When LiCoO2 (R-3m) is measured, the volume is 8.06 Å³/atom (diffraction). With LAK, we obtain for layered LiCoO2 (space group R-3m) a volume of 8.2 Å³ per atom. With rev-vdW-DF2, we obtain for GaAlAsSb (space group Pmm2) an elastic Debye temperature of 297.3 K. With PBEsol, we obtain for Cd$_{2}$SnGeO$_{6}$ (space group R3) (using the Cu$_{2}$SnGeO$_{6}$ cell parameters) (remark: without LO-TO splitting) a highest zone-center phonon of 847 cm⁻¹. With r²SCAN, we obtain for CaPdCoSb₂ (space group No. 119) (in the CaPdCoAs₂ lattice) a density of states within about 0.4 eV of the Fermi level of 0.417 states/eV per atom and a largest spin moment on one atom of 1.298 μB. With PBE, we obtain for Sr3Ni2Au6Sn3 (space group C2/m) a volume of 22.6 Å³ per atom. Calculations on Ge3Si3N8 (space group R3) with PET-OMAD-S (machine-learned potential) yield a formation energy of -0.65 eV per atom. With PBEsol, we obtain for Ba2Hf2Bi3Br3 (space group P-6m2) a density of 7.859 g/cm³, a mean distance to the nearest neighbour of 3.023 Å, a lattice constant a of 7.568 Å, a lattice constant c of 6.383 Å and a mean distance from the Bi site to its 2 nearest neighbours of 2.882 Å. With PBE, we obtain for HfCo$_{2}$PdSi$_{4}$ (space group Pm) ((010) biaxial strain, ε = -0.75%) a longest distance from Si to its first shell of neighbours of 3.021 Å and a strain normal to the (010) plane of 1.004 %. Measurements on Zn3Mn (Pm-3m) find a volume of 14.38 Å³/atom (diffraction). Calculations on Zn$_{3}$Mn (space group Pm$\bar{3}$m) with PBEsol (remark: not the ground state) yield a volume of 13.0 Å³ per atom. Calculations on AlP (aluminum phosphide) (space group R$\bar{3}$m) with SCAN yield a density of states within about 0.2 eV of the Fermi level of 0.414 states/eV per atom and a mean Fermi velocity of 14.63 10⁵ m/s. With SevenNet-0 (machine-learned potential), we obtain for InGaAl₂O₆ (space group R32, No. 155) (ordered R32 structure with 100% unlike-atom pairs) a bulk modulus of 197 GPa. Calculations on ordered AlP$_{0.5}$As$_{0.5}$ (space group P3m1) ((0001) biaxial strain, ε = +0.75%) with PBEsol yield an energy relative to the unstrained cell of 1.238 meV/atom and a mean in-plane stress, positive in tension of 1.261 GPa. In the lab, unstrained Ag3Sn (Pmmn) shows a volume of 18.49 Å³/atom (diffraction). Calculations on epsilon-Ag$_{3}$Sn ((001) biaxial strain, ε = -2.4%) with PBEsol yield a volume of 17.9 Å³ per atom. Calculations on Zr$_{3}$Si$_{3}$N$_{8}$ (space group R3) (using the Ge$_{3}$Si$_{3}$N$_{8}$ cell parameters) with HSE06@PBE yield a theoretical band gap of 2.91 eV. With LAK, we obtain for HfZrO4 (space group P-4m2) a formation energy of -3.85 eV per atom. Calculations on Al$_{3}$As$_{2}$Sb (space group C222) with HSE06@PBE yield a theoretical band gap of 1.50 eV.